compound	space group	case	method	remark	result	experimental value
hexagonal Na1 Pd1 Sb1	P6_3/mmc	-	r2SCAN+SOC	-	cell volume per atom 19.8 A^3/atom	-
orthorhombic O11 Sr4 Zr4	Amm2	-	TPSS	doubtful: the gap is so narrow that the bands may be inverted	orientationally averaged effective hole mass (harmonic average) 0.926 mₑ	-
trigonal S7 Sn1 Y4	P-3m1	under 1 GPa	r2SCAN+rVV10	-	cell volume per atom 24.6 A^3/atom	-
orthorhombic Al3 Rh1 Ti2	Cmmm	-	MACE-MPA-0 (machine-learned potential)	-	formation energy -0.60 eV per atom	-
monoclinic Co1 Ge1 Ni1 Si1	Pm	+1% (001) biaxial strain	PBEsol	-	cell volume per atom 12.4 A^3/atom	-
B11 TiAg	P4/nmm	+1.6% uniaxial strain along [110]	r2SCAN	doubtful	mean Fermi velocity ⟨vF⟩ 4.198 10⁵ m/s	-
trigonal Hf2 S4 Se6 Sn3	P3m1	-	PET-OMat-S+D3(BJ) (machine-learned potential)	-	cell volume per atom 24.0 A^3/atom	-
tetragonal Al1 Ca1 In1 Se4	I-4	+2% (100) biaxial strain	HSE06	-	computed Eg (direct) 3.268 eV; orientationally averaged effective hole mass (harmonic average) 1.247 mₑ; total energy per atom referenced to zero strain 2.553 meV per atom; average in-plane stress (tensile positive) 0.696 GPa	-
rhombohedral Ge2 Pd1 Ru1 Si2	R-3m	-	SevenNet-l3i5 (machine-learned potential)	without LO-TO splitting	maximum zone-center phonon frequency (no LO-TO splitting) 243 cm⁻¹	-
rhombohedral F6 Ni1 Pb1	R-3	-	SCAN	doubtful: it includes the strain energy of another functional's geometry	formation energy -2.15 eV per atom	-
ZnHfO3	R-3	on the lattice of ZnTiO3	PBEsol	-	G_VRH 61.70 GPa; Hill Young's modulus EH 172.4 GPa; elastic modulus C11 407.8 GPa; elastic modulus C12 300.4 GPa; elastic modulus C13 211.7 GPa	-
tetragonal Al9 Ni1 Ru2 Ta4	P4mm	-1.5% (001) biaxial strain	r2SCAN	-	cell volume per atom 15.0 A^3/atom	-
tetragonal Co3 Mn1 Ni3 Pt1	P4mm	-	PBEsol	-	DOS within ~0.2 eV of EF 0.957 states/eV per atom; spin polarisation near the Fermi level -51.56 %; maximum spin magnetic moment on a single atom 3.172 μ_B	-
orthorhombic Ag1 Al4 Ni2 Pt1	Amm2	in the PtCoNi2Al4 lattice	r2SCAN	-	DOS within ~0.2 eV of EF 0.273 states/eV per atom	-
rhombohedral Co1 Cs1 S2	R3m	in the CsIrS2 lattice	r2SCAN	-	θD from elastic constants 314.6 K	-
orthorhombic Mg5 Ti3	Pmmm	-	r2SCAN	-	DOS within ~0.2 eV of EF 0.611 states/eV per atom; spin polarisation near the Fermi level 6.14 %; maximum spin magnetic moment on a single atom 0.886 μ_B	-
orthorhombic Ca1 Mg1 P4 Pb2	Ama2	-	SCAN+rVV10	-	DOS within ~0.4 eV of EF 0.250 states/eV per atom	-
Ba2TaO4	I4/mmm	-	r2SCAN+rVV10	-	DOS within ~0.2 eV of EF 0.291 states/eV per atom	-
monoclinic Ba1 Ca1 O8 Y2	Cm	-	r2SCAN	-	average Ba-site bond length (7 nearest neighbors) 2.644 Å	-
tetragonal Al2 S1 Se2	I4_1md	under 4 GPa	HSE06	-	electron effective mass m* 0.36 mₑ	-
orthorhombic C1 Te2	Pbcn	+0.8% (001) biaxial strain	HSE06+D3	-	lattice constant a 6.681 Å; cell length b 8.639 Å; lattice parameter c 8.131 Å; crystal density 3.782 g/cc; avg. NN distance rNN 1.895 Å; shortest C nearest-neighbour distance 1.895 Å	-
hexagonal Hf1 Ir1 Si1	P-62m	-	r2SCAN	-	formation energy -1.15 eV per atom	-
trigonal As3 Ga8 P4 Sb1	P3m1	ε_[11-20] = -1%, uniaxial	r2SCAN	-	lattice constant a 3.957 Å; lattice parameter c 26.18 Å; crystal density 4.844 g/cc; avg. NN distance rNN 2.398 Å; mean lateral strain ε_lat 0.215 %	-
hexagonal K1 Lu1 O2	P6_3/mmc	under 10 GPa	HSE06	-	computed Eg (direct) 6.053 eV	-
LiS	I4/mmm	-	TASK	-	orientationally averaged effective hole mass (harmonic average) 0.871 mₑ	-
MnCu14Sn	P4/mmm	-	PBEsol	-	cell volume per atom 12.1 A^3/atom	-
tetragonal Mg3 N4 W1	I-42m	-	r2SCAN	-	cell volume per atom 12.9 A^3/atom	-
triclinic Bi1 Ir1 O6 Sr2	P-1	-	PBEsol	not the ground state	DOS within ~0.2 eV of EF 0.551 states/eV per atom; spin polarisation near the Fermi level -30.53 %; maximum spin magnetic moment on a single atom 0.532 μ_B	-
NiGe2	C2/m	-	PBEsol+DMFT	-	largest local d moment surviving at long times in the paramagnet 0.040 μ_B; maximum instantaneous local moment of a d shell 0.996 μ_B; quasiparticle mass renormalization 1.115	-
triclinic C9H8BrNO2	P-1	-	r2SCAN+D4	-	cell volume per atom 10.3 A^3/atom	volume 11.08 Å³/atom (296 K, diffraction)
orthorhombic La1 N2 O1 Ta1	Fmmm	+1% (100) biaxial strain	HSE06	-	computed band gap 1.62 eV	unstrained La1 N2 O1 Ta1 (C2/m): band gap 1.99 eV (powder, diffuse reflectance)
hexagonal Ge2 Pt1 Ti6	P-62m	-	r2SCAN-L	-	computed band gap 0.00 eV	-